First-principles data

rhombohedral CdSnO₃ by PBE → calculated band-gap energy 0.93 eV; vs observed: band gap = 3.07 eV (ilmenite)
NbOBrI, 2D slab, strained +0.75% along both in-plane axes by PBE0@PBE → calculated band-gap energy 2.33 eV
Ga₂NP (R3m, #160), external pressure of 12 GPa by PBE → calculated band-gap energy 0.00 eV
Ruddlesden-Popper Ba₂PbO₄, external pressure of 5 GPa by LDA (VWN) → calculated band-gap energy 1.35 eV; vs observed: Ba2PbO4 (tetragonal, I4/mmm) at ambient pressure: band gap = 1.7 eV (powder)
WReSe4 (P-6m2) by LDA (VWN) → calculated band-gap energy 0.00 eV
h-BN (P63/mmc), +1.5% uniaxial strain along [1-100] by optB88-vdW → calculated band-gap energy 3.51 eV; vs observed: unstrained BN (hexagonal, P63/mmc): band gap = 5.8 eV (298 K)
rutile SnO2 (P42/mnm) by LDA → calculated band-gap energy 0.92 eV; vs observed: band gap = 3.6 eV (tetragonal)
Pb₂SnHfO₆ (R3m, #160) by HSE06@PBE (remark: doubtful: the step to a band edge, which was taken from another method's bands, may not hold here) → calculated band-gap energy 4.49 eV
BiAlO₃ (Imma, #74) by AM05 → calculated band-gap energy 1.41 eV
PbSnSTe (Pmm2, #25), +3% biaxial strain parallel to (001) by PBE → calculated band-gap energy 0.18 eV
Pt₃SeS₅, 2D slab, strained +0.75% along both in-plane axes by WC → calculated band-gap energy 1.67 eV
CaH₁₂O₆Br₂ (P321, #150) by vdW-DF-cx → calculated band-gap energy 4.37 eV
HfSSe (P3m1, #156), +1% uniaxial strain parallel to [112̄0] by GW (G0W0@PBE) → calculated band-gap energy 1.32 eV
CaH₂O₂, 2D slab, strained +3% along both in-plane axes by HSE06@PBE → calculated band-gap energy 5.33 eV
PbZrO₃ (Amm2, #38) by r2SCAN+rVV10 → calculated band-gap energy 3.04 eV
Sc₂GaN₃ (P3̄m1, #164), -0.5% biaxial strain parallel to (0001) by HSE06 → calculated band-gap energy 1.88 eV
BaSrTi₂O₆ (Amm2, #38), +1% uniaxial strain parallel to [100] by HSE06 → calculated band-gap energy 3.43 eV; vs observed: Ba0.5Sr0.5TiO3 (alloy, Pm-3m): optical gap = 3.96 eV (film)
TiWRu₂ (P4/mmm, #123) by WC → calculated band-gap energy 0.00 eV
NaSrSn₂O₆ (Cmmm, #65) by r2SCAN → calculated band-gap energy 0.00 eV
Ba2LiScO4 (P4/mmm), -0.5% biaxial strain in the (001) plane by PBE → calculated band-gap energy 1.91 eV
La2InAl2Sb (Imm2), -1% biaxial strain in the (001) plane by HSE06 (remark: doubtful: the step to a band edge, which was taken from another method's bands, may not hold here) → calculated band-gap energy 0.00 eV
costibite CoSbS (Pmn2₁, #31), external pressure of 7.5 GPa by PBEsol → calculated band-gap energy 0.00 eV; vs observed: CoSbS (Pbca) at ambient pressure: band gap = 0.69 eV (polycrystal, Arrhenius slope of the intrinsic resistivity above 700 K)
TiTaCoAl3 (Amm2), +1.5% biaxial strain in the (010) plane by vdW-DF-cx → calculated band-gap energy 0.00 eV
Ga₂NbSbO₈ (Cm, #8), in the unit cell of Al₂NbSbO₈ by PBE0 → calculated band-gap energy 5.68 eV